## Ba2PtNi3 in R-3m, No. 166
r2SCAN results
atomic volume: 19 Å³/atom

## Mg3Zn2CdS3Se3 in Cm, No. 8
MACE-MPA-0 (machine-learned potential) results
atomic volume: 24 Å³/atom

## Co3NiCu2 in P4mm
EAM (force field) results
atomic volume: 11 Å³/atom

## PdSe2 in Pnnm, No. 58
PBEsol results
atomic volume: 20 Å³/atom
observed: PdSe2 (Pbca): volume = 21.20 Å³/atom (diffraction)